According to DFT (LDA), ordered In₀.₂Ga₀.₄Al₀.₄Sb(112̄0) (space group R3m, No. 160) (film thickness 6.7 Å) has an electron affinity of 4.77 eV.

According to DFT (PBEsol), ZnGeN₂(112̄0) (space group P3m1, No. 156) (film thickness 4.8 Å) has an electron affinity of 5.23 eV.

At the PBE+D3(BJ) level, the (100) surface of MgZn2S2Se (space group I-4m2) (8.0 Å film) shows an electron affinity of 3.73 eV.

According to DFT (PBE), alpha-PbF₂(001) (film thickness 11.5 Å) has an electron affinity of 2.15 eV.

At the DFT (PBEsol) level, the (010) surface plane of strontium tin sulfide (SrSnS₃) (space group Pnma, No. 62) (film thickness 7.7 Å) shows an electron affinity of 4.42 eV.

According to DFT (PBEsol), the (10-10) surface of wurtzite GaN (space group P63mc) (5.5 Å film) has an electron affinity of 3.87 eV. Measurements on it find an electron affinity of 4.06 eV ((10-10) face, scanning tunnelling spectroscopy in vacuum).

According to DFT (PBEsol), the (11-20) surface of GaAl3Sb4 (space group R3m) (10.9 Å film) has an electron affinity of 4.35 eV.

At the HSE06@PBE level, a sheet of WMoSe4 (space group Pmmn) (1 layer) shows an electron affinity of 3.32 eV.